- InGaS3 in P61, #169, ε_biax = -1% in the (0001) plane: mBJ calculated direct band gap 3.353 eV; vs measured: unstrained InGaS3 (P61): band gap = 2.73 eV (imaging spectroscopic ellipsometry)
- Cd3Mg3S4Se2 in C2/m: HSE06 calculated direct band gap 2.007 eV
- Y2NiZnO6 in C2/m, #12: r2SCAN calculated direct band gap 1.603 eV
- C2H6N10S2 in P-1, at 4.5 GPa: HSE06+D3(BJ) (remark: doubtful: the cell isn't fully relaxed) calculated direct band gap 3.081 eV
- Pb6S2SeTe3 in C2/m, #12: evGW0@r2SCAN calculated direct band gap 1.010 eV
- C2H5O3Re in P21/c, #14: B1WC calculated direct band gap 5.137 eV
- InSeF in C2/m, #12: DSH calculated direct band gap 2.800 eV
- C2H9N4O4P in Cc, #9: revPBE0 calculated direct band gap 7.406 eV
- C3H6Se in P21/c, #14: OFR2 calculated direct band gap 3.513 eV
- SPF3 in Pnma: HSE06+D3(BJ) calculated direct band gap 4.297 eV
- tetragonal strontium titanium trioxide, ε_biax = +0.75% in the (110) plane: r2SCAN calculated direct band gap 2.265 eV; vs measured: unstrained SrTiO3 (perovskite, I4/mcm): band gap = 3.26 eV (single crystal, 3 K, optical absorption)
- Cd3HgS4 in Amm2, +1.5% biaxial strain in the (010) plane, other dimensions held: HSE06 calculated direct band gap 1.674 eV, median energy of optical excitations 6.445 eV, strain energy per atom 4.273 meV per atom, average of the two in-plane principal stresses (tension taken as positive) 1.871 GPa
- SrZrWO6 in P312, #149: DD-r2SCANH calculated direct band gap 6.062 eV
- C31H19N3 in Cc, #9, ε_biax = -0.5% in the (001) plane: rVV10 calculated direct band gap 2.217 eV
- C11H7N in P21, #4, ε_biax = +2.25% in the (001) plane: r2SCAN+D4 calculated direct band gap 2.888 eV
- Al3VO7 in R3m, #160: PBEsol calculated direct band gap 3.285 eV
- Ba4HgPb2 in R-3m: HSE06 calculated direct band gap 0.734 eV
- Sc2GeO5 in C2/c, #15, ε_[010] = -2%, uniaxial: HSE06 calculated direct band gap 6.260 eV
- stannite copper cadmium tin sulphide in I-42m, #121, uniaxial ε_[100] = +1%, ε_⊥ = 0: r2SCANh calculated direct band gap 1.012 eV; vs measured: unstrained Cu2CdSnS4 (I-42m): optical gap = 1.37 eV
- ditantalum pentoxide in I4/mmm, #139: LDA calculated direct band gap 1.789 eV; vs measured: Ta2O5 (Amm2): band gap = 4.0 eV (powder, diffuse reflectance)
- digallium tetrabromide in Cm, #8, at the lattice parameters of GaI2: mTASK calculated direct band gap 5.020 eV
- Cu2CdSiSe2Te2 in Fmm2, #42: r2SCAN50 calculated direct band gap 3.544 eV
- Cu2InGaSe4 in I-4, #82: DD-RSH-CAM calculated direct band gap 2.710 eV
- ideal β-cristobalite silicon(IV) oxide, ε_[111] = +1.5%, uniaxial: PBE0@PBE calculated direct band gap 7.905 eV; vs measured: unstrained SiO2 (P42/mnm): optical gap = 8.75 eV (single crystal, 290 K, optical absorption threshold)